{"formula": "GaEuGe", "sg": "P-3m1", "xc": "DFT (r2SCAN)", "rigidity modulus [GPa]": 45, "Young's modulus E [GPa]": 106}
{"formula": "calcium-intercalated graphite (CaC6)", "xc": "DFT (r2SCAN)", "rigidity modulus [GPa]": 112, "Young's modulus E [GPa]": 276}
{"formula": "Be2IrOs", "sg": "Fm-3m", "xc": "DFT-PBE", "D_calc [g/cm3]": 15.13, "ΔE vs. competing phases [meV per atom]": 116, "cohesive energy per atom [eV per atom]": 6.06, "density of states at the Fermi level [per eV per atom]": 0.71}
{"formula": "WVCr2O8", "sg": "C2/m", "xc": "r²SCAN+U", "D_calc [g/cm3]": 6.29}
{"formula": "Co2KCs2O5", "sg": "Cm", "xc": "r²SCAN+U", "D_calc [g/cm3]": 3.59, "ΔE vs. competing phases [meV per atom]": 43}
{"formula": "ordered InI0.5Br0.5", "sg": "Amm2", "xc": "DD-RSH-CAM with spin-orbit coupling", "computed DD-RSH-CAM minimum direct gap minus fundamental gap [eV]": 0.23}
{"formula": "SrKCl3", "sg": "Cmcm", "xc": "r²SCAN+rVV10", "net magnetic moment μ [μB/atom]": 0.0}
{"formula": "ZrCl3 (zirconium trichloride)", "sg": "Immm", "xc": "r²SCAN+rVV10", "enthalpy of formation [eV per atom]": -2.1, "lab value": "ZrCl3 (phase not stated): formation enthalpy -179 kcal/mol (single crystal, 298.15 K)"}
{"formula": "Cu2CsI3", "sg": "Cmcm", "xc": "DFT-PBE", "computed direct band gap [eV]": 2.06}
{"formula": "Na3Cu2As2", "sg": "Pm", "xc": "DFT (r2SCAN)", "V/N [Å³ per atom]": 23}
{"formula": "Cr4FeLiSe8", "sg": "F-43m", "xc": "DFT (r2SCAN)", "highest magnetic moment on any atom [μ_B]": 3.56, "magnetization [T]": 0.28, "min(E_non-FM) − E_FM [meV per magnetic atom]": -75}
{"formula": "AlAgSi2S6", "sg": "Cc", "xc": "DFT-PBE", "D_calc [g/cm3]": 2.66, "ΔE vs. competing phases [meV per atom]": 35, "cohesive energy per atom [eV per atom]": 4.02}
{"formula": "K2SbAs3Te2", "sg": "P-1", "xc": "r²SCAN+rVV10", "computed energy band gap [eV]": 1.1}
{"formula": "PtTe", "sg": "R-3m", "xc": "DFT-PBE", "enthalpy of formation [eV per atom]": -0.3}
{"formula": "La2Os2Be5I", "sg": "P-3m1", "xc": "r²SCAN+rVV10", "enthalpy of formation [eV per atom]": -0.4}
{"formula": "PdRb2Br3F", "sg": "Amm2", "xc": "r²SCAN+rVV10", "net magnetic moment μ [μB/atom]": 0.0}
{"formula": "AlICl6", "sg": "P21", "xc": "hybrid DFT (HSE06)", "computed direct band gap [eV]": 3.46}
{"formula": "NSe2Br3", "sg": "Fmm2", "xc": "r²SCAN+D4", "enthalpy of formation [eV per atom]": 0.2}
{"formula": "NiSc3Y3Te2", "sg": "P-62m", "xc": "DFT-PBE", "computed energy band gap [eV]": 0.0}
{"formula": "Cu3KCs2F12", "sg": "C2/m", "xc": "DFT (r2SCAN)", "enthalpy of formation [eV per atom]": -2.2}
{"formula": "Cs2CoFeS4", "sg": "Imm2", "xc": "r²SCAN+rVV10", "D_calc [g/cm3]": 3.78, "cohesive energy per atom [eV per atom]": 3.95, "density of states at the Fermi level [per eV per atom]": 0.505}
{"formula": "AgBi3Te3S2", "sg": "C2/m", "xc": "DFT-PBE", "net magnetic moment μ [μB/atom]": 0.0}
{"formula": "CsS", "sg": "Immm", "xc": "hybrid DFT (HSE06)", "computed energy band gap [eV]": 2.7}
{"formula": "YCo13", "sg": "Fm-3c", "xc": "DFT (r2SCAN)", "computed energy band gap [eV]": 0.0}
{"formula": "Ba2TaMoO6", "sg": "Fm-3m", "xc": "r²SCAN+U", "magnetization [T]": 0.00}
{"formula": "NiCaO3", "sg": "R-3", "xc": "r²SCAN+U", "D_calc [g/cm3]": 4.36}
{"formula": "Cs4SbCl", "sg": "P4/mmm", "xc": "hybrid DFT (HSE06)", "computed direct band gap [eV]": 1.07}
{"formula": "W3O8Cl2", "sg": "P6mm", "xc": "DFT (r2SCAN)", "D_calc [g/cm3]": 4.16, "ΔE vs. competing phases [meV per atom]": 28, "cohesive energy per atom [eV per atom]": 5.87}
{"formula": "Cr2FeKSe4", "sg": "R-3m", "xc": "DFT (r2SCAN)", "V/N [Å³ per atom]": 21}
{"formula": "KNbCl6 (potassium hexachloroniobate(V))", "sg": "F-43m", "xc": "hybrid DFT (HSE06)", "computed energy band gap [eV]": 3.1}
{"formula": "CsSnN", "sg": "F-43m", "xc": "vdW-DF3-opt2", "V/N [Å³ per atom]": 28}
{"formula": "EuFe2P2", "sg": "I4/mmm", "xc": "DFT-PBE", "net magnetic moment μ [μB/atom]": 1.4, "lab value": "saturation moment per atom 1.34 μB (ThCr2Si2-type, powder, 2 K, magnetization vs field)"}